DFT results

formula  symmetry  system  functional  remark  result  lab value
Bi2Te2S  -  sheet  GLLB-SC  -  reciprocal of the direction-averaged inverse hole effective mass 0.377 m₀  -
HfVN$_{2}$  No. 47  (001) plane strained biaxially by -0.75%  DFT (PBE)  -  a-axis lattice constant 3.076 angstrom; lattice parameter b 3.111 angstrom; c 4.390 angstrom; crystallographic density D$_{x}$ 10.18 g/cm³; mean distance to the closest neighbouring atom 2.188 angstrom; minimum first-shell distance around N 2.188 angstrom  -
CdIn  No. 187  -  PW91  -  mean density of states in a window of roughly ±0.2 eV centred on E$_{F}$ 0.447 states/eV per atom  -
h-BN  -  -  DFT-LDA  without LO-TO splitting  highest-frequency Γ mode without LO–TO splitting 1423 1/cm  highest zone-centre phonon = 1367 cm⁻¹ (hexagonal, AA' stacking, infrared spectroscopy)
InAlO$_{3}$  No. 146  (0001) plane strained biaxially by +0.75%  GLLB-SC  -  average electron effective mass 0.35 m₀  -
ZrCl$_{4}$  No. 13  fixed SnCl$_{4}$ cell  PBE+D3(BJ)  -  static relative permittivity 6.2  -
WSiC2  P3m1  +0.5% uniaxial strain along [11-20]  DFT (PBEsol)  -  atomic volume 11.5 Å³ per atom  -
ordered WSe$_{1.75}$Te$_{0.25}$  No. 156  (0001) plane strained biaxially by -1%  PBE+D3(BJ)  -  atomic volume 20.1 Å³ per atom  -
TaCrMoC$_{3}$  No. 156  (0001) plane strained biaxially by +1%  DFT (PBE)  -  atomic volume 10.3 Å³ per atom  -
ordered RuGe$_{0.25}$Si$_{0.75}$  No. 146  (11-20) plane strained biaxially by +2.4%  r²SCAN0  doubtful: the step to a band edge, which was taken from another method's bands, may not hold here  calculated minimum vertical band gap 1.358 eV  -
Sr$_{2}$CdGaBi$_{4}$  No. 119  -  DFT (PBEsol)  -  mean density of states in a window of roughly ±0.2 eV centred on E$_{F}$ 0.301 states/eV per atom  -
cubic Rb$_{2}$SiF$_{6}$  No. 225  ε_[001] = +1%, uniaxial  DFT (r2SCAN)  -  total energy per atom referenced to zero strain 0.121 meV per atom; tension-positive uniaxial stress 0.235 GPa  -